First-principles data

- ordered MnS₀.₅Te₀.₅ in R3m: DFT-PBE cell parameter a 4.170 Å, unit-cell parameter c 21.08 Å, density 4.229 g/cc, mean nearest-neighbour (NN) spacing 2.496 Å, minimum interatomic distance 2.400 Å
- AsBi₄BrSe₄ in C2/m: PBE+D3(BJ) formation energy per atom -0.32 eV/atom
- (100) β-gallium sesquioxide surface in C2/m, 11.9 Å thick: DFT-PBEsol conduction band minimum below the vacuum level 4.87 eV; vs measured: electron affinity 4 eV (single crystal, (100) face, photoemission spectroscopy)
- As₂CuY in P4/nmm, P_As (4-fold site), 1 of 16 replaced: DFT-PBEsol DOS within ~0.4 eV of EF 0.237 states/eV per atom